Calculated properties

DFT-PBE run on trigonal ordered WS0.25Se1.75 (space group P3m1, trigonal) finished: calculated largest gap near EF = 0.760 eV, calculated energy gap between occupied and unoccupied states = 0.760 eV
HSE06@PBE run on monoclinic ordered Sn0.75Ge0.25O2 (space group C2/m, monoclinic) finished: calculated largest gap near EF = 2.741 eV, calculated energy gap between occupied and unoccupied states = 2.741 eV
DFT-PBEsol run on orthorhombic BaCaTi2O6 (space group Pmm2, orthorhombic), Sr_Ca center, site fraction 1/4 finished: calculated largest gap near EF = 1.983 eV, calculated energy gap between occupied and unoccupied states = 1.983 eV
DFT-PBEsol run on ZrNCl, S_Cl center in a sheet, site fraction 1/8 (remark: doubtful: the moment doesn't fit the electron count, so bands are partly filled on this k-mesh) finished: calculated largest gap near EF = 1.786 eV, calculated energy gap between occupied and unoccupied states = 0.000 eV
DFT-HSE06 run on θ-Al2O3 (space group C2/m), Ga substituting for Al (6-fold site), 1 in 12 finished: calculated largest gap near EF = 6.193 eV, calculated energy gap between occupied and unoccupied states = 6.193 eV [measured: undoped Al2O3 (θ, C2/m): band gap 7.4 eV]
DFT-HSE06 run on orthorhombic Na3AlP2 (space group Ibam, orthorhombic) finished: calculated largest gap near EF = 2.214 eV, calculated energy gap between occupied and unoccupied states = 2.214 eV
DFT-PBE run on zircon-type GdVO4 finished: calculated largest gap near EF = 2.864 eV, calculated energy gap between occupied and unoccupied states = 2.864 eV
DFT-PBEsol run on SrTiO3 (space group P4/mbm), F substituting for O (site 2 of 2), 1 in 18 finished: calculated largest gap near EF = 1.943 eV, calculated energy gap between occupied and unoccupied states = 0.000 eV [measured: undoped SrTiO3 (perovskite, Pm-3m): band gap 3.25 eV (indirect)]
DFT-PBE run on monoclinic MgZnW2O8 (space group P2, monoclinic), vanadium substitutional on W (site 1 of 2), site fraction 1/8 finished: calculated largest gap near EF = 2.682 eV, calculated energy gap between occupied and unoccupied states = 0.000 eV
DFT (LDA) run on zincblende GaAs, H_i (q = 0) center, 32-atom simulation cell finished: calculated largest gap near EF = 0.308 eV, calculated energy gap between occupied and unoccupied states = 0.000 eV [measured: undoped GaAs (zincblende, F-43m): band gap 1.4 eV]
rev-vdW-DF2 run on trigonal WSSe (space group P3m1, trigonal), As_Se center (site 2 of 4), x_As = 8.33% finished: calculated largest gap near EF = 0.504 eV, calculated energy gap between occupied and unoccupied states = 0.000 eV [measured: WSSe (P3m1): optical gap 1.84 eV (film, 1 layer, photoluminescence band centre)]
optB86b-vdW run on WS2, As_S center in a sheet, site fraction 1/24 finished: calculated largest gap near EF = 1.721 eV, calculated energy gap between occupied and unoccupied states = 0.000 eV
DFT (LDA) run on Mg3ICl5 (space group P31m), neutral Cu interstitial, 27-atom cell finished: calculated largest gap near EF = 1.487 eV, calculated energy gap between occupied and unoccupied states = 0.068 eV
SCAN run on Li2WO4 (space group Fd-3m), neutral O interstitial, 28-atom cell finished: calculated largest gap near EF = 3.888 eV, calculated energy gap between occupied and unoccupied states = 3.888 eV [measured: undoped Li2WO4 (R-3): optical gap 4.1 eV (direct allowed Tauc fit, UV-Vis Kubelka-Munk Tauc plot)]
DFT-PBEsol run on monoclinic MgCd4Se3Te2 (space group Cm, monoclinic), Li_Cd center (site 4 of 4), site fraction 1/12 finished: calculated largest gap near EF = 0.840 eV, calculated energy gap between occupied and unoccupied states = 0.000 eV
PBE+D3(BJ) run on gray selenium (Se) finished: calculated largest gap near EF = 0.438 eV, calculated energy gap between occupied and unoccupied states = 0.438 eV [measured: band gap 1.74 eV (hexagonal, 300 K)]
DFT-HSE06 run on beta-PbO (space group Pbcm) finished: calculated largest gap near EF = 2.859 eV, calculated energy gap between occupied and unoccupied states = 2.859 eV [measured: band gap 2.67 eV (orthorhombic, 300 K, indirect)]
HSE06@PBE run on tetragonal YSi2TaO8 (space group I-4m2, tetragonal) finished: calculated largest gap near EF = 5.479 eV, calculated energy gap between occupied and unoccupied states = 5.479 eV
optB88-vdW run on BiSb3SeTe5 (space group Cm), neutral Sb vacancy (site 3 of 3), 30-atom cell finished: calculated largest gap near EF = 0.289 eV, calculated energy gap between occupied and unoccupied states = 0.000 eV
revPBE+D3(BJ) run on orthorhombic SrSnO3 (space group Imma, orthorhombic), Sr_Sn (q = 0) center, 30-atom simulation cell finished: calculated largest gap near EF = 2.635 eV, calculated energy gap between occupied and unoccupied states = 0.000 eV [measured: undoped SrSnO3 (Pnma): band gap 4.0 eV (approximate value)]
DFT (LDA) run on monoclinic ordered AlP0.5As0.5 (space group Pm, monoclinic), Bi_As center (site 2 of 3), site fraction 1/12 finished: calculated largest gap near EF = 1.054 eV, calculated energy gap between occupied and unoccupied states = 1.054 eV
DFT-HSE06 run on cubic perovskite CsCdBr3 (space group Pm-3m) finished: calculated largest gap near EF = 1.911 eV, calculated energy gap between occupied and unoccupied states = 1.911 eV [measured: CsCdBr3 (P63/mmc): optical gap 4.1 eV (experimental value quoted from earlier work)]
LDA+U run on tetragonal PbTi2SnO6 (space group P4mm, tetragonal), F_O center (1-fold site), x_F = 16.7% (remark: doubtful: the cell isn't fully relaxed) finished: calculated largest gap near EF = 1.374 eV, calculated energy gap between occupied and unoccupied states = 0.000 eV
DFT-PBE run on rhombohedral PbBi2TiO6 (space group R3, rhombohedral), Li_i (q = 0) center, 30-atom simulation cell finished: calculated largest gap near EF = 0.826 eV, calculated energy gap between occupied and unoccupied states = 0.226 eV
rev-vdW-DF2 run on trigonal Mg2H2O3 (space group P-3m1, trigonal), O_i (q = 0) center, 28-atom simulation cell finished: calculated largest gap near EF = 4.105 eV, calculated energy gap between occupied and unoccupied states = 4.105 eV
HSE06@PBE run on calcite-type MgCO3 finished: calculated largest gap near EF = 7.092 eV, calculated energy gap between occupied and unoccupied states = 7.092 eV
DFT (LDA) run on monoclinic InGaAl2P4 (space group Pm, monoclinic) finished: calculated largest gap near EF = 1.170 eV, calculated energy gap between occupied and unoccupied states = 1.170 eV
HSEsol run on TiSiC2 (space group P3m1), neutral Ti-on-Si antisite (site 1 of 2), 32-atom cell finished: calculated largest gap near EF = 1.712 eV, calculated energy gap between occupied and unoccupied states = 1.712 eV
DFT-PBEsol run on monoclinic Cd2Zn2SiGeS8 (space group C2/m, monoclinic), Sb_Ge center, site fraction 1/4 (remark: doubtful: the moment doesn't fit the electron count, so bands are partly filled on this k-mesh) finished: calculated largest gap near EF = 0.298 eV, calculated energy gap between occupied and unoccupied states = 0.000 eV
HSE06@PBE run on orthorhombic BaPbZr2O6 (space group Amm2, orthorhombic), V_O (q = 0) center (6-fold site), 30-atom simulation cell finished: calculated largest gap near EF = 3.702 eV
DFT-HSE06 run on orthorhombic Mg4S2SeTe (space group Imma, orthorhombic), As_S center (site 1 of 2), site fraction 1/8 (remark: doubtful: the moment doesn't fit the electron count, so bands are partly filled on this k-mesh) finished: calculated largest gap near EF = 0.894 eV, calculated energy gap between occupied and unoccupied states = 0.000 eV, net spin magnetisation per cell = 0.500 μB, maximum site-projected spin moment = 0.144 μB
DFT-r2SCAN run on half-Heusler ZrCoBi, V_Zr (q = 0) center, 24-atom simulation cell (remark: doubtful: the moment doesn't fit the electron count, so bands are partly filled on this k-mesh) finished: calculated largest gap near EF = 0.521 eV, calculated energy gap between occupied and unoccupied states = 0.000 eV